DFT results

Compound	Symmetry	measured	Method	Result
Cu1 F6 Si1	P-1, triclinic	-	DFT-r2SCAN	average volume per atom 11 Å^3/atom
DyHg3	P63/mmc	-	DFT-r2SCAN	unscreened free-carrier plasma energy ħω_p 5.23 eV; minimum unscreened plasma energy over polarizations 5.14 eV; plasmonic figure of merit −ε′/ε″ at 633 nm 1.0; total solar absorptance of an opaque surface 29 %; visible light transmittance of a 10 nm film 30 %; average imaginary part of the interband relative permittivity (800–2500 nm) 50
Au4In3Sn	I4/mmm	-	DFT-r2SCAN	ρλ product along the least favorable axis 9.56 ×10⁻¹⁶ Ω m²
Ca1 In2 S4	Cccm, orthorhombic	-	DFT-r2SCAN	m*_h,b 0.54 m₀; c-axis hole mass m_h,c 1.1 m₀; effective mass of holes in the a direction 1.6 m₀
Br8 Cs1 Rb1 Tl2	I-4, tetragonal	-	r²SCAN+rVV10	V_zz(Cs) 0.33 ×10²¹ V/m²; Cs quadrupolar asymmetry parameter η_Q 0.00; unsigned quadrupole coupling constant (QCC) of Cs 0.027 MHz; highest NQR transition frequency for Cs 0.006 MHz; V_zz(Rb) 0.44 ×10²¹ V/m²; Rb quadrupolar asymmetry parameter η_Q 0.00
Ba3 S2 Se1	Immm, orthorhombic	-	r²SCAN+SOC	SOC-induced split-off energy of the valence band 0.26 eV; VB spin splitting 0.00 meV; linear-in-k valence-band spin-splitting parameter 0.00 eV Å; spin splitting of the conduction band 0.00 meV; spin-splitting coefficient α for conduction electrons 0.00 eV Å
F4 H4 N1 Sc1	Pnma, orthorhombic	-	r²SCAN+rVV10	V_zz(Sc) -3.00 ×10²¹ V/m²; Sc quadrupolar asymmetry parameter η_Q 0.07; unsigned quadrupole coupling constant (QCC) of Sc 15.9 MHz; highest NQR transition frequency for Sc 3.41 MHz
Br1 I3 Zn2	Pmm2, orthorhombic	-	r²SCAN+rVV10	effective electron mass in the b direction 0.27 m₀; electron effective mass along [100] 0.27 m₀; m_e* along c 0.32 m₀
FeV2O6	P42nm	-	DFT-HSE06	max abs(m) in Fe atomic spheres 3.98 Bohr magnetons; max abs(m) in V atomic spheres 0.80 Bohr magnetons
Bi2 Ca1 O6 Pt1	R3, rhombohedral	-	DFT-HSE06	calculated band gap E_g 2.7 eV
Mn5 Rh1	Cmmm, orthorhombic	-	DFT-r2SCAN	average imaginary part of the interband relative permittivity (800–2500 nm) 27
CsEuTaS4	P21/m	-	r²SCAN+rVV10	μ_Eu 6.79 Bohr magnetons; μ_Ta 0.04 Bohr magnetons
Ir1 La2	Pnma, orthorhombic	-	DFT-r2SCAN	ΔE_f -0.7 eV per atom
scheelite CeNbO4	-	CeNbO4 (C2/c): volume 13.52 Å³/atom (diffraction)	r²SCAN+U	average volume per atom 14 Å^3/atom
K1 Mn1 P1	P4/nmm, tetragonal	-	r²SCAN+rVV10	ΔE_f -0.7 eV per atom
Br8 In2 Np1 Sr1	P2/m, monoclinic	-	r²SCAN+rVV10	CBM effective mass 30.00 m₀